Calculated properties

compound & space group & case & theory & result & lab value \\
\hline
vanadium dihydride & Fm$\bar{3}$m & at the lattice parameters of TiH$_{2}$ & PET-OMat-S (machine-learned potential) & bulk modulus 78 GPa & - \\
lead hafnium oxide & P4mm & - & GLLB-SC & computed energy band gap 4.33 eV & PbHfO3 (perovskite, Pbam): band gap 3.4 eV (optical measurement) \\
Ni$_{3}$PdGe$_{2}$Si$_{2}$ & Pm & under an applied pressure of 7.5 GPa & PBEsol & a 5.432 Å; length of lattice vector b 3.242 Å; c 5.741 Å; crystallographic density D$_{x}$ 7.948 g/cc; average distance from each atom to its closest neighbor 2.314 Å; minimum first-shell coordination distance d$_{min}$ of Pd 2.421 Å & - \\
CuAuSb & P4/nmm & at the lattice parameters of AuCuAs & PBEsol & near-Fermi-level density of states (DOS, window half-width ≈ 0.2 eV) 0.286 states/eV per atom & - \\